Calculated properties

Within PET-OMAD-S (machine-learned potential), LiAg2Cd (space group Fm-3m) (in the unit cell of ScAg2Cd) (remark: without LO-TO splitting) is found to have a highest zone-center phonon frequency of 272 cm⁻¹.
Within Stillinger-Weber (force field), ordered CdS0.75Te0.25 (space group P3m1) (remark: without LO-TO splitting) is found to have a highest zone-center phonon frequency of 368 cm⁻¹.
Within PET-OMat-S (machine-learned potential), Y2CuGa8 (space group P4/mmm) (remark: without LO-TO splitting) is found to have a highest zone-center phonon frequency of 210 cm⁻¹.
In2GaPAs2 (space group P3m1) was studied in PET-OMat-S (machine-learned potential) (remark: without LO-TO splitting), where its highest zone-center phonon frequency equals 325 cm⁻¹.
TaNbCN (space group Amm2) (initial structure: Pm) was studied in PET-OMAD-S (machine-learned potential) (remark: without LO-TO splitting), where its highest zone-center phonon frequency equals 657 cm⁻¹.
Within PET-OMat-S (machine-learned potential), SnSi2Ge3 (space group I-4m2) (remark: without LO-TO splitting) is found to have a highest zone-center phonon frequency of 370 cm⁻¹.
Within PBEsol, B3NP2 (space group Imm2) (+1% (100) biaxial strain) (remark: without LO-TO splitting) is found to have a highest zone-center phonon frequency of 942 cm⁻¹.
Within PET-OMat-S (machine-learned potential), Ag3SiP7 (space group P21/m) (remark: without LO-TO splitting) is found to have a highest zone-center phonon frequency of 459 cm⁻¹.
beta1-trinickel silicide was studied in r2SCAN (remark: without LO-TO splitting), where its highest zone-center phonon frequency equals 338 cm⁻¹.
SrLiSn (space group P63/mmc) was studied in MACE-MPA-0 (machine-learned potential) (remark: without LO-TO splitting), where its highest zone-center phonon frequency equals 279 cm⁻¹.
Within PBE+D3(BJ), Sb2SSeTe (space group R3m) (+1.5% (0001) biaxial strain, out-of-plane dimension fixed) (remark: without LO-TO splitting) is found to have a highest zone-center phonon frequency of 222 cm⁻¹.
V2MnCoAs2 (space group R3m) (-4.5% (11-20) biaxial strain) was studied in PBE (remark: without LO-TO splitting), where its highest zone-center phonon frequency equals 368 cm⁻¹.
In experiments on unstrained MgO (rocksalt, Fm-3m), the highest zone-centre phonon is 396 cm⁻¹ (single crystal, 300 K, infrared spectroscopic ellipsometry). magnesia (-2.4% (111) biaxial strain) was studied in PBE (remark: without LO-TO splitting), where its highest zone-center phonon frequency equals 412 cm⁻¹.
Within PBEsol, GaAl2B2As5 (space group Imm2) (remark: without LO-TO splitting) is found to have a highest zone-center phonon frequency of 604 cm⁻¹.
In the lab, unstrained ZnO (P63mc) shows a highest zone-centre phonon of 551.7 cm⁻¹ (single crystal, 10 K, inelastic neutron scattering). Within RPBE, ZnO (space group F-43m) (-1% biaxial strain in the (111) plane) (remark: without LO-TO splitting) is found to have a highest zone-center phonon frequency of 350 cm⁻¹.
Li2AuSn (space group F-43m) was studied in PET-MAD-S 1.6 (machine-learned potential) (remark: without LO-TO splitting), where its highest zone-center phonon frequency equals 342 cm⁻¹.
Ge5Si9 (space group Cm) was studied in PET-MAD-S 1.6 (machine-learned potential) (remark: without LO-TO splitting), where its highest zone-center phonon frequency equals 491 cm⁻¹.
IrRuCo2 (space group P4/mmm) was studied in PBE (remark: without LO-TO splitting), where its highest zone-center phonon frequency equals 215 cm⁻¹.
ordered Ge0.25Si0.75O2 (space group Pmmm) (under +2.25% shear between [001] and [100]) was studied in rigid-ion Morse (force field) (remark: without LO-TO splitting), where its highest zone-center phonon frequency equals 1024 cm⁻¹.
Within PBEsol, ThAl2 (space group P6/mmm) ([0001] axis strained uniaxially by +1.2%) (remark: without LO-TO splitting) is found to have a highest zone-center phonon frequency of 400 cm⁻¹.
Within LDA, dipotassium triselenide (space group Cmc21) (-3% (010) biaxial strain, out-of-plane dimension fixed) (remark: without LO-TO splitting) is found to have a highest zone-center phonon frequency of 239 cm⁻¹.
Within LDA, WCo2Al (space group P4/mmm) (remark: without LO-TO splitting) is found to have a highest zone-center phonon frequency of 367 cm⁻¹.
breithauptite (NiSb) (space group P63/mmc) (-1% biaxial strain in the (0001) plane) was studied in PET-MAD-S 1.6 (machine-learned potential) (remark: without LO-TO splitting), where its highest zone-center phonon frequency equals 252 cm⁻¹.
Ti2AlC MAX phase (at a pressure of 6 GPa) was studied in PET-OMat-S (machine-learned potential) (remark: without LO-TO splitting), where its highest zone-center phonon frequency equals 675 cm⁻¹.
Within SevenNet-0+D3(BJ) (machine-learned potential), Pb2HfTiO6 (space group P21/c) (remark: without LO-TO splitting) is found to have a highest zone-center phonon frequency of 797 cm⁻¹.
Hf2SSe3 (space group P3m1) was studied in PBE+D3(BJ) (remark: without LO-TO splitting), where its highest zone-center phonon frequency equals 301 cm⁻¹.
Within PET-MAD-S 1.6 (machine-learned potential), BaHg2P2 (space group I4/mmm) (remark: without LO-TO splitting) is found to have a highest zone-center phonon frequency of 473 cm⁻¹.
Cs2LiLaBr6 (space group Fm-3m) (on the lattice of Cs2LiLaCl6) was studied in r2SCAN (remark: without LO-TO splitting), where its highest zone-center phonon frequency equals 321 cm⁻¹.
Within PBEsol, YPt3B (space group R-3m) (remark: without LO-TO splitting) is found to have a highest zone-center phonon frequency of 496 cm⁻¹.
Within WC, In3Pb (space group Cmmm) (remark: without LO-TO splitting) is found to have a highest zone-center phonon frequency of 107 cm⁻¹.
Within PBEsol, InBNAs (space group P3m1) (remark: without LO-TO splitting) is found to have a highest zone-center phonon frequency of 908 cm⁻¹.
In the lab, unstrained Cu2O (cuprite, Pn-3m) shows a highest zone-centre phonon of 605 cm⁻¹ (single crystal, infrared reflectance with Kramers-Kronig transformation). cuprite (dicopper oxide) (+2.4% (110) biaxial strain) was studied in PBEsol+D3(BJ) (remark: without LO-TO splitting), where its highest zone-center phonon frequency equals 696 cm⁻¹.